Ga₂Al₃P₂As₃ in Cm, No. 8 by MACE-MPA-0 (machine-learned potential) -> K_0 83 GPa
CsCl-type LiHg in Pm3̄m, No. 221, neutral antisite Li on the Hg sublattice (Li_Hg), 32-atom supercell, Hg-rich conditions by GGA-PBEsol -> formation energy E_f 1.29 eV
alpha-PbO2-type SnO₂ in Pbcn, No. 60, (001)-oriented surface, 10.5-Å-thick slab by rigid-ion Morse (force field) -> surface energy γ 2.02 J/m^2
CV₂ in P3̄m1, No. 164, neutral C vacancy (Vac_C), 27-atom supercell, V-rich conditions by GGA-PBEsol -> formation energy E_f 1.05 eV
Cd₂STe in P3m1, No. 156 by HSEsol -> calculated bandgap energy 0.81 eV
Zr₄Ni₇Ge₆ in Im3̄m, No. 229 by GGA-PBE -> ΔH_f -0.62 eV atom⁻¹
orthorhombic SrCuO₂, (001)-oriented surface, 3.9-Å-thick slab by PBE+D3(BJ) -> calculated minimum direct energy gap 0.550 eV; vs experimental value: SrCuO2 (Cmcm): optical gap = 1.42 eV (roughly, for light polarised along the Cu–O chains, at 300 K, by optical absorption and photoreflectance, on a single crystal)
Ge₇C in P3m1, No. 156, In replacing Ge (In_Ge) (site 5 of 7), 1 out of 28 by rev-vdW-DF2 (remark: doubtful: it includes the strain energy of another functional's geometry) -> substitution energy 0.97 eV